DFT results

crystal; space group; case; measured; functional; remark; result
chalcostibite CuSbS2; Pnma; temperature: 600, carriers: electrons, doping: 19; -; r²SCAN; -; "AMSET n-type PF_best/PF_worst at 600 K and the optimal doping for the best axis 8.3; maximum figure of merit zT under electron doping at 600 K using an assumed lattice thermal conductivity 1.18; electron DP constant 3.4 eV; ε_inf specified in the AMSET settings 12.3"
Sr2Ta2O7 (strontium pyrotantalate); Cmcm, no. 63; -; band gap = 4.6 eV; HSE06; -; calculated energy gap 4.50 eV
BaPb3O4; P-62c; (10-12) surface; -; r²SCAN; -; surface formation energy 0.54 J/m^2
titanium vanadium boride TiVB4; P6/mmm, no. 191; -; -; r²SCAN; -; "electron–phonon coupling constant times mean square phonon energy (r2SCAN, including any spin–orbit correction) 912 meV²; ω_log (r2SCAN, with any SOC correction) 45.3 meV; thermodynamic critical field Hc at 0 K 0 mT"
D03 SnNi3; -; -; volume = 13.37 Å³/atom (diffraction); r²SCAN; -; average volume per atom 12.6 Å³/atom
thallium niobium selenide Tl3NbSe4; I-43m, no. 217; (110) surface plane; -; r²SCAN; -; surface formation energy 0.13 J/m^2
CuCNTe; R3m, no. 160; -; -; HSE06; -; "calculated min. direct gap 2.55 eV; calculated E_gap with SO coupling 2.32 eV; mass density 3.73 g/cm3; energy relative to the most stable decomposition products 377 meV/atom"
Bi3AsTe6; Pm, no. 6; -; -; r²SCAN+rVV10; -; "modulus of elasticity in shear 18 GPa; elastic modulus (E) 45 GPa"
Co2Si3; P63/mmc; (20-21) surface, no spin; -; r²SCAN; -; surface formation energy 1.89 J/m^2
magnesium cadmium zinc selenide Mg2CdZn2Se5; Imm2, no. 44; (010) surface plane; -; r²SCAN; -; surface formation energy 0.41 J/m^2
rubidium copper vanadium oxide RbCu5V3O13; P-1, no. 2; -; -; r²SCAN+U; -; average volume per atom 12.2 Å³/atom
TbHTe; P-6m2, no. 187; (11-22) surface plane; -; r²SCAN; -; surface formation energy 0.86 J/m^2
copper cadmium aluminum sulfide CuCd2AlS4; I-4, no. 82; -; -; r²SCAN; -; average volume per atom 21.6 Å³/atom
CdSiN2; Pna21, no. 33; -; -; r²SCAN+D4; -; average volume per atom 11.7 Å³/atom
CoGa2O4 (cobalt gallate); Fd-3m, no. 227; -; -; r²SCAN+U; -; "phonon mean free path at 50% cumulative lattice thermal conductivity at 300 K (BTE, r2SCAN+U) 183.7 nm; four-phonon contribution to the total scattering rate of heat-carrying phonons at 300 K (BTE, r2SCAN+U) 3.7 %"
calcium zinc fluoride CaZn2F6; C2/m, no. 12; -; -; r²SCAN; -; "modulus of elasticity in shear 25 GPa; elastic modulus (E) 67 GPa"
defect chalcopyrite zinc gallium telluride; -; -; -; Boltzmann equation in r²SCAN; -; "fraction of the phonon thermal conductivity carried by interband tunneling at 300 K (r2SCAN BTE) 0.71 %; κL anisotropy (max/min) at 300 K from the r²SCAN phonon BTE 1.16; lattice thermal conductivity along the least conductive direction at 300 K (BTE, r2SCAN) 5.44 W/mK; mean ratio of phonon line width to phonon frequency at 300 K (DFT-BTE, r2SCAN) 0.80 %; isotropic average of the lattice thermal conductivity at 300 K at the r2SCAN level 5.72 W/mK"
Ta8Al intermetallic; I4/mmm, no. 139; -; -; r²SCAN+D4; -; "intermediate-to-maximum principal plasma frequency ratio 0.64; solar absorptance of a flat surface 36 %"
copper zinc fluoride CuZn2F5; Cmcm, no. 63; -; -; r²SCAN0; -; "optical permittivity ε_opt 2.33; lowest optical phonon frequency ω_opt(Γ) -98 cm⁻¹; highest Γ-point phonon frequency including LO–TO splitting 561 cm⁻¹"
SnCdCu2Te3S; Cm, no. 8; -; -; Boltzmann equation in r²SCAN+rVV10; -; "fraction of the phonon thermal conductivity carried by interband tunneling at 300 K (r2SCAN BTE) 2.00 %; κL anisotropy (max/min) at 300 K from the r²SCAN phonon BTE 1.33; lattice thermal conductivity along the least conductive direction at 300 K (BTE, r2SCAN) 3.32 W/mK; mean phonon Γ/ω (r2SCAN+vdW, 300 K) 2.1 %; orientation-averaged phonon thermal conductivity at 300 K from r²SCAN Boltzmann transport calculations 3.95 W/mK"
tantalum selenide Ta2Se; P4/nmm, no. 129; -; volume = 18.67 Å³/atom (diffraction); vdW-DF3-opt2; -; average volume per atom 18.8 Å³/atom
potassium osmium oxide K4OsO6; R-3c, no. 167; -; -; r²SCAN; -; magnetic moment per atom 0.00 μ_B/atom
alpha-strontium metasilicate; C2/c, no. 15; gap: HSE06, wavelength: 589, thickness: 500; -; r²SCAN; -; calculated Kane energy parameter of the lowest vertical band-to-band transition 0.00 eV
Al4Se3S2; C2/m; -; -; r²SCAN+rVV10; -; E_form -0.82 eV per atom
Mg3In2S6; R3; (10-14) surface; -; r²SCAN+rVV10; perhaps lowered by a distortion; surface formation energy 0.76 J/m^2
copper indium telluride CuIn5Te8; P-42m, no. 111; -; -; r²SCAN+rVV10; -; "modulus of elasticity in shear 16 GPa; elastic modulus (E) 41 GPa"
Sc3Mg2Tc intermetallic; P-3m1, no. 164; -; -; r²SCAN; -; E_form -0.07 eV per atom
Ti2GaGe3; Amm2; -; -; isotropic Eliashberg theory in r²SCAN; -; superconducting critical temperature Tc (isotropic Migdal–Eliashberg, r2SCAN) 0.0 K
GaTeCl; Pnnm; -; -; the Bethe-Salpeter equation for an X-ray absorption spectrum (on r²SCAN's bands); -; BSE absorption cross-section at the first Cl K-edge peak 0.16 Mb
In2AgAsS2; I-4m2, no. 119; -; -; TASK; -; excess of the minimum direct energy gap over Eg (DFT, TASK functional) 0.00 eV
Mn3Co3Ga2 intermetallic; P-4m2, no. 115; (112) surface plane; -; r²SCAN; -; surface formation energy 1.98 J/m^2
magnesium mercury zinc selenide Mg2HgZn2Se5; C2, no. 5; temperature: 900, bands: hse06, carriers: electrons, doping: 19; -; phonons at Γ and the response to a field (r²SCAN+rVV10); -; "static permittivity entered in the AMSET transport calculation 9.7; effective energy of the polar optical phonons 23 meV"